Simulation summary

| formula | space group | system | method | remark | result | experiment |
|---|---|---|---|---|---|---|
| ordered Hg₀.₂Zn₀.₈S₀.₂Se₀.₈ | R3m | - | WC | doubtful: the gap is so narrow that the bands may be inverted | electron band mass 0.06 m_0 | - |
| ordered Cd₀.₇₅Hg₀.₂₅Se₀.₅Te₀.₅ | P3m1 | - | HSE12 | - | theoretical minimum direct band gap 0.919 eV; hole effective mass m_h* harmonically averaged over directions 0.219 m_0 | - |
| Ag₂CaIn | Fm-3m | - | PBEsol | doubtful | ⟨v_F⟩ 8.046 10⁵ m/s | - |
| arsenopyrite AsFeS | - | at 1.5 GPa | LDA | - | theoretical band-gap energy 0.68 eV | AsFeS (P21/c) at ambient pressure: band gap 0.78 eV |
| GaN₆Sc₂Y₃ | P3m1 | - | PET-OMat-S (machine-learned potential) | - | volume 12.8 Å³/atom | - |
| Pt2CuGa | P4/mmm | - | LDA | - | density of states N(E) averaged over approximately E_F ± 0.2 eV 0.197 states/eV per atom; ⟨v_F⟩ 5.586 10⁵ m/s | - |
| AlO₆ScW | P-31c | - | HSE06+BSE | - | binding energy of the first direct exciton 0.819 eV; spectral position of the lowest-energy bright exciton 3.618 eV; real part of the complex refractive index at 589 nm with excitonic effects 2.289 | - |
| CuGaMgPd | F-43m | - | PBEsol | - | c44 67.30 GPa; ν_H 0.369 | - |
| B₂Ga₂InP₅ | R3m | - | PBEsol | without LO-TO splitting | maximum zone-center phonon frequency (no LO-TO splitting) 720 cm^-1 | - |
| Pd | - | - | MEAM (force field) | - | volume 14.7 Å³/atom | volume 14.71 Å³/atom (diffraction) |
| MgNbTi₂ | P4/mmm | - | PET-OMat-S (machine-learned potential) | - | lowest optical-branch frequency at the BZ center (negative for an imaginary mode) 150.2 cm^-1 | - |
| Sr8RuIr3 | Pm-3m | +2% uniaxial strain along [111] | HISS | - | theoretical band-gap energy 0.00 eV | - |
| Al₂CaSSe₃ | Ccc2 | - | r2SCAN | - | average bond length from S to its 2 closest atoms 2.263 Å | - |
| ZnIn2SnP4 | I-42m | - | r2SCAN | - | electron band mass 0.09 m_0 | - |
| TiMoSi2C4 | P3m1 | at 12 GPa | HSE06 | - | density of states N(E) averaged over approximately E_F ± 0.2 eV 0.133 states/eV per atom | - |
| AlBN₂ | P3m1 | -0.5% biaxial strain in the (0001) plane | r2SCAN | - | lowest optical-branch frequency at the BZ center (negative for an imaginary mode) 318.2 cm^-1; Tr(κ_L)/3 at room temperature 29.70 W/(m K); phonon thermal conductivity κ_ph in the plane normal to c at room temperature 23.89 W/(m K); lattice thermal conductivity in the c direction at room temperature 41.32 W/(m K); average κ_L at room temperature (isotopically pure) 29.95 W/(m K) | - |
| ordered In₀.₇₅Ga₀.₂₅N | P-43m | - | PET-MAD-S 1.6+D3(BJ) (machine-learned potential) | - | volume 14.3 Å³/atom | - |
| BiLi₂O₆Ta | R3 | - | LDA | - | enthalpy of formation -2.25 eV atom⁻¹ | - |
| Cs₂I₄InNa | P2/m | - | r2SCAN+rVV10 | - | electron band mass 0.54 m_0 | - |
| Al₄Mo₂Sc | I4/mmm | - | MS2 | - | density of states N(E) averaged over approximately E_F ± 0.2 eV 0.461 states/eV per atom | - |
| GaSb₃Se₄Te₂ | R3m | +1.6% biaxial strain in the (0001) plane | r2SCAN+rVV10 | - | volume 27.8 Å³/atom | - |
| Al₂Co₃Fe | P4/mmm | - | PBEsol | - | theoretical band-gap energy 0.00 eV | - |
| AsSbSe₃ | C2/m | - | HSE06+D3(BJ) | - | theoretical band-gap energy 0.75 eV | - |
| Cd4HgS4Te | Imm2 | - | Stillinger-Weber (force field) | - | lowest optical-branch frequency at the BZ center (negative for an imaginary mode) 50.34 cm^-1 | - |